| Crystal | Space group | Case | lab value | Theory | Magnetic moment per atom [Bohr magnetons per atom] |
|---|---|---|---|---|---|
| strontium chromium arsenide SrCr2As2 | I4/mmm | - | - | DFT (PBE) | 0.00 |
| intermetallic CoNi2Cu2 | R3m | (0001) in-plane biaxial strain of -1% | - | DFT (PBE) | 0.46 |
| Gd2Se8Si2Sr | Cc | - | - | PBE+U | 0.00 |
| Gd2MnNiO6 double perovskite | - | - | saturation moment per atom = 1.89 μB (monoclinic double perovskite P21/n, ceramic, 2 K, SQUID-VSM isothermal magnetisation) | PBE+U | 1.90 |
| ordered Ta0.5Nb0.5Co2 | P-3m1 | - | - | WC | 0.33 |
| titanium chromium selenide TiCrSe3 | R3c | - | - | DFT (PBE) | 0.46 |
| zirconium titanium chromium nitride ZrTi2Cr2N5 | R3m | [0001] axis strained uniaxially by +1% | - | DFT (PBE) | 0.44 |
| cesium manganese phosphide CsMn2P2 | I4/mmm | AFM, alternating (001) planes | - | DFT (PBEsol) | 0.00 |